Calculations on zinc-blende ZnSe in F-43m (+1% biaxial strain in the (110) plane) with PBEsol yield an atomic volume of 22.7 Å^3/atom. In experiments on unstrained ZnSe (F-43m), the volume is 22.55 Å³/atom (diffraction).

Calculations on KInCl3 in R3, #146 (+0.5% biaxial strain parallel to (0001)) with PBEsol yield an atomic volume of 30.9 Å^3/atom.

With HISS, we obtain for Hg3SSe2 in P3m1 (at 4 GPa) an atomic volume of 26.1 Å^3/atom.

Calculations on CaO in P63/mmc, #194 with rigid-ion Morse (force field) yield an atomic volume of 16.8 Å^3/atom. As measured, CaO (Fm-3m) has a volume of 13.92 Å³/atom (300 K, diffraction).

With r2SCAN, we obtain for ScGe in P21/m, #11 an atomic volume of 19.1 Å^3/atom.

With PET-OMat-S (machine-learned potential), we obtain for InAl3N4 in Amm2 (-1.6% uniaxial strain along [100]) an atomic volume of 11.8 Å^3/atom.

With LDA, we obtain for NbTa2Mo3 in Amm2, #38 an atomic volume of 16.1 Å^3/atom.

Calculations on Sc3InN4 in I4/mmm, #139 with PET-OMat-S (machine-learned potential) yield an atomic volume of 11.9 Å^3/atom.

With r2SCAN+D4, we obtain for InN in F-43m (-1.2% uniaxial strain along [111]) an atomic volume of 15.5 Å^3/atom. Experimentally, unstrained InN (P63mc) has a volume of 15.39 Å³/atom (diffraction).

Calculations on MgHg2ZnTe4 in P-4m2 with WC yield an atomic volume of 32.4 Å^3/atom.

With optB88-vdW, we obtain for Mg2SeTe in R-3m an atomic volume of 24.1 Å^3/atom.

Calculations on Ag2HgI4 in I-42m, #121 with HSE06 yield an atomic volume of 40.0 Å^3/atom. Experiment gives Ag2HgI4 (I-4) a volume of 36.01 Å³/atom (diffraction).

With MACE-MPA-0 (machine-learned potential), we obtain for In5GaP5As in P3m1, #156 an atomic volume of 26.2 Å^3/atom.

Calculations on HfPdAgSn in F-43m, #216 with PBEsol+SOC yield an atomic volume of 18.0 Å^3/atom.

With LDA, we obtain for zinc-blende HgSe in F-43m (-0.5% uniaxial strain along [111]) an atomic volume of 28.1 Å^3/atom. Measurements on unstrained HgSe (F-43m) find a volume of 27.98 Å³/atom (diffraction).

Calculations on CsO4I in I41/amd with HSE06 yield an atomic volume of 23.3 Å^3/atom. Experiment gives CsO4I (Pnma) a volume of 21.20 Å³/atom (diffraction).